- FeB-type MnB (space group Pnma): PBE cell volume per atom 8 Å³/atom [experiment: volume = 8.59 Å³/atom (300 K, diffraction)]
- ZrVN2Cl (space group F222): vdW-DF-C09 total magnetic moment per atom 0.0 μB/atom
- SnGeSi2O8 (space group Pmmm): PBEsol m_h* (harmonic average over directions) 1.410 m_0
- TiTaN2 (space group Imm2): PW91 (remark: without LO-TO splitting) highest optical phonon frequency at Γ 592 1/cm
- Al7NiPt2Ru4 (space group P4mm): LDA density of electronic states g(E) within roughly 0.4 eV on either side of the Fermi level 0.447 states/eV per atom
- AlGaInAs3 (space group P3m1), on the lattice of InGaAlSb3: MACE-MPA-0 (machine-learned potential) C44 20.31 GPa, isotropic Poisson ratio (VRH) 0.086, polycrystalline longitudinal sound velocity 3.587 km/s, isotropic aggregate V_S 2.414 km/s, Debye temperature derived from elastic moduli 247.6 K
- TiCoAl2 (space group Fm-3m), at 4.5 GPa: PBE density of electronic states g(E) within roughly 0.2 eV on either side of the Fermi level 1.945 states/eV per atom, average electron speed at the Fermi level 1.104 10⁵ m/s, spin polarization near the Fermi level 78.20 %
- Si7C (space group P3m1), +0.8% uniaxial strain along [11-20]: GFN1-xTB (tight binding) cell volume per atom 19 Å³/atom
- VTiZr2Si4 (space group Pmm2), at 3 GPa: MACE-MPA-0 (machine-learned potential) cell volume per atom 16 Å³/atom
- Li3PO4 (space group I4/mmm): PBEsol calculated direct band gap 3.461 eV [experiment: Li3PO4 (Pnma): optical gap = 8.37 eV (single crystal, 78 K, optical absorption edge at K = 100 cm-1)]
- BaCu3O4 (space group Cmmm), +3.6% shear strain between [100] and [001]: PBE+D3 density of electronic states g(E) within roughly 0.2 eV on either side of the Fermi level 0.372 states/eV per atom
- HfTi3Si2Ge2 (space group Pmm2): WC cell volume per atom 16 Å³/atom
- WSSe (space group P-3m1): GFN1-xTB (tight binding) C33 80.53 GPa, C44 14.54 GPa, isotropic Poisson ratio (VRH) 0.232
- In2GaN2Sb (space group Imm2): r²SCAN (remark: without LO-TO splitting) highest optical phonon frequency at Γ 540 1/cm
- Mo3WS8 (space group Pmm2), +2.4% biaxial strain in the (010) plane: PBE+D3(BJ) maximum first-shell W–neighbour separation r_max 2.421 Å, out-of-plane strain ε_⊥ for the (010) orientation -0.776 %
- Co2PdZrSi4 (space group Pm), at 8 GPa: PBE cell volume per atom 13 Å³/atom
- Mn2NiGaN (space group P4/mmm), +5.4% shear strain between [001] and [100]: SevenNet-l3i5 (machine-learned potential) E_strain 3.408 meV atom⁻¹, shear stress σ_s 1.872 GPa
- B2 GaNi: PBEsol density of electronic states g(E) within roughly 0.2 eV on either side of the Fermi level 0.425 states/eV per atom, average electron speed at the Fermi level 7.037 10⁵ m/s, arithmetic mean of the Voigt and Reuss shear moduli 48.50 GPa, VRH Young's modulus 133.3 GPa, C11 198.8 GPa, C12 165.5 GPa
- Sn4S5SeTe2 (space group Cm), +3% biaxial strain in the (010) plane: PBEsol lattice constant a 13.62 Å, b 7.227 Å, unit-cell parameter c 8.054 Å, D_calc 4.986 g/cm^3, mean nearest-neighbor separation 2.648 Å, smallest first-neighbour distance of selenium 2.683 Å
- Hf4S7Se (space group R3m): HSEsol calculated direct band gap 1.213 eV
- Ca2Rb2Cl5Br (space group Cmmm): PBEsol (remark: without LO-TO splitting) highest optical phonon frequency at Γ 279 1/cm
- AsNbO4 (space group Pmn2_1), -1.2% uniaxial strain along [001]: PBE+D3(BJ) E_strain 0.534 meV atom⁻¹, uniaxial stress (+ tensile, − compressive) -0.607 GPa
- ZrTiO4 (space group P-4m2), at 5 GPa: r²SCAN relative change in volume ΔV/V_0 -2.599 %
- InAlN2 (space group P3m1), +3% uniaxial strain along [0001]: GLLB-SC calculated band gap 1.6 eV [experiment: Al0.5In0.5N (alloy, wurtzite, P63mc): optical gap = 2.56 eV (film, sputtered on sapphire, degenerate n-type 10^20-10^21 cm-3, Burstein-Moss shifted)]
- GaBiO3 (space group R3c), -1.5% biaxial strain in the (0001) plane: PBEsol calculated direct band gap 3.251 eV
- PtHfSe4 (space group C2/m): LDA formation enthalpy -0.8 eV/atom
- Zn3Hg3SeTe5 (space group P3m1), +1% biaxial strain in the (0001) plane: WC cell volume per atom 30 Å³/atom
- Mn2ScSb2 (space group P-3m1), -2.4% biaxial strain in the (0001) plane: PBEsol total magnetic moment per atom 0.0 μB/atom
- Y2Sc2InGa2N7 (space group Imm2): r²SCAN lattice constant a 3.208 Å, b 4.692 Å, unit-cell parameter c 22.32 Å, D_calc 6.127 g/cm^3, mean nearest-neighbor separation 2.206 Å
- AlVO4 (space group I41/a): vdW-DF m_h* (harmonic average over directions) 1.606 m_0
- ZnCdO2 (space group P3m1): vdW-DF2 (remark: doubtful) arithmetic mean of the Voigt and Reuss shear moduli 28.61 GPa, VRH Young's modulus 78.42 GPa, C11 135.2 GPa, C12 78.22 GPa, C13 78.31 GPa, C33 173.1 GPa
- wurtzite GaP (space group P63mc), -2.4% uniaxial strain along [0001]: PBEsol E_strain 6.773 meV atom⁻¹, uniaxial stress (+ tensile, − compressive) -4.409 GPa